DFT results

DFT (PBE) run on RhMn, thin film exposing the (110) face, about 8 Å thick finished: calculated band-gap energy = 0.00 eV
DFT (LDA) run on NiPtSiGe(001) surface (#4), 14.1 Å film finished: surface energy σ = 1.43 J/m^2
DFT (PBEsol) run on ordered TiGe₀.₅Si₁.₅(100) surface (#5), 6.3 Å film finished: surface energy σ = 1.99 J/m^2
HSE06@PBE run on ordered In₀.₅Ga₀.₅P(112̄0) surface (#156), 4.0 Å film finished: calculated band-gap energy = 2.63 eV [experimental value: bulk In0.5Ga0.5P (alloy, F-43m): band gap 1.98 eV]
PBE+D3(BJ) run on Ta₂Se₅ (#59), freestanding sheet, 1 layer finished: E_form = -0.24 eV/atom
DFT (PBE) run on Zr₂CN (#166) finished: N(E) within ~0.2 eV of E_F = 0.254 states/eV per atom, ⟨v_F⟩ = 8.089 10⁵ m/s
DFT (PBE) run on WMoN2 (P3m1), neutral Mo vacancy, 36-atom cell finished: N(E) within ~0.4 eV of E_F = 0.549 states/eV per atom
DFT (PBE) run on Ga2AlAs3 (P3m1), neutral Li interstitial, 36-atom cell, from the pure elements (remark: doubtful) finished: formation enthalpy = 0.17 eV
TPSS run on ordered CdS₀.₇₅Se₀.₂₅ (#156) finished: calculated largest eigenvalue gap in the neighborhood of the Fermi level = 1.002 eV, calculated E_LUMO − E_HOMO = 1.002 eV
PET-OMat-S (machine-learned potential) run on YAg2 (I4/mmm) finished: E_form = -0.35 eV/atom [experimental value: formation enthalpy -0.2757 eV/atom (high-temperature direct synthesis calorimetry)]
DFT (PBE) run on B1 ScP, neutral vacant Sc site, 32-atom cell finished: N(E) within ~0.4 eV of E_F = 0.252 states/eV per atom
DFT (PBEsol) run on MgLi₂Si (#215), neutral antisite Si on the Mg sublattice (next to 8 Li, 2 Mg and 4 Si), 32-atom cell finished: mean radial displacement of the defect's first coordination shell (positive outward) = -0.055 Å, greatest distance moved by any host atom = 0.123 Å
DFT (PBEsol) run on ordered Sc₀.₆Ga₀.₄N (#139) finished: V/N = 10.5 Å³/atom
MACE-MPA-0 (machine-learned potential) run on HfZrSi2O8 (I-4m2), neutral Si vacancy (site 1 of 2), 36-atom cell, from the pure elements finished: formation enthalpy = 14.38 eV
PBE0@PBE run on Ge₃N₄, thin film exposing the (0001) face, about 8 Å thick finished: calculated band-gap energy = 2.58 eV
DFT (PBEsol) run on antifluorite SnMg₂ (#225), neutral vacant Mg site, 24-atom cell, Mg-rich finished: formation enthalpy = 1.30 eV
DFT (r2SCAN) run on ordered W₀.₅Mo₀.₅(010) surface (#65), 4.5 Å film finished: surface energy σ = 3.16 J/m^2
DFT (PBEsol) run on Au (#225), substitutional Fe atom, 1 in 27 (remark: doubtful) finished: N(E) within ~0.4 eV of E_F = 0.384 states/eV per atom
hybrid DFT (HSE06) run on iron pyrite (FeS₂), S-site P, 12.5% P finished: calculated largest eigenvalue gap in the neighborhood of the Fermi level = 0.484 eV, calculated E_LUMO − E_HOMO = 0.000 eV, net μ_spin per cell = 1 μ_B, largest local magnetic moment (spin contribution) = 0.387 μ_B
HSE06@PBE run on HfO₂(100) surface (#137), 3.6 Å film finished: calculated band-gap energy = 5.71 eV [experimental value: bulk HfO2 (monoclinic, P21/c): band gap 5.7 eV]
DFT (PBEsol) run on CsCl-type CdSm(110) surface (#221), 5.4 Å film finished: N(E) within ~0.2 eV of E_F = 5.294 states/eV per atom, spin polarization around the Fermi energy = 85.68 %, largest local magnetic moment (spin contribution) = 5.621 μ_B
BLYP run on PtHfS₂Se₂(110) surface (#44), 10.6 Å film finished: CBM depth below vacuum = 5.12 eV
DFT (r2SCAN) run on ordered Zr₀.₂₅Ti₀.₇₅Si₂ (#21), neutral vacant Ti site (10-fold site), 36-atom cell, from the pure elements (remark: doubtful: it includes the strain energy of another functional's geometry) finished: formation enthalpy = 4.07 eV
DFT (r2SCAN) run on Al₂TiZrSb₂ (#22), neutral vacant Ti site, 36-atom cell, from the pure elements (remark: doubtful: it includes the strain energy of another functional's geometry) finished: formation enthalpy = 2.55 eV
rev-vdW-DF2 run on ScGeSbTe₄ (#160) finished: calculated band-gap energy = 0.00 eV
DFT (r2SCAN) run on NbWCN (P3m1), Mo substituting for W, 1 in 9 (remark: doubtful: it includes the strain energy of another functional's geometry) finished: substitutional energy = -0.22 eV
DFT (r2SCAN) run on SnSi₂Ge₃ (#36) finished: effective mass of electrons = 0.13 m_e
GLLB-SC run on ordered Hf₀.₅Ti₀.₅O₂ (#5) finished: calculated band-gap energy = 4.74 eV [experimental value: Hf0.5Ti0.5O2 (orthorhombic, Pbcn): optical gap 3.42 eV (film, annealed, indirect allowed transition, XPS Hf:Ti 0.38:0.62, optical absorption)]
DFT (PBE) run on HfTa3Se5O3 (Pmm2) finished: calculated band-gap energy = 0.00 eV
SCAN run on AuCuSn2 (P3m1) finished: N(E) within ~0.4 eV of E_F = 0.307 states/eV per atom
DFT (PBEsol) run on rock-salt MnO(001) surface (#225), 10.8 Å film (remark: not the ground state) finished: mean nearest-neighbour distance = 2.170 Å, distance between the top and bottom atomic planes of the slab = 8.931 Å, shortest interatomic distance = 2.170 Å
PBE+D3 run on Bi₃Se₄ (#166), Bi-site As (site 1 of 2), 1 in 12 finished: N(E) within ~0.4 eV of E_F = 0.335 states/eV per atom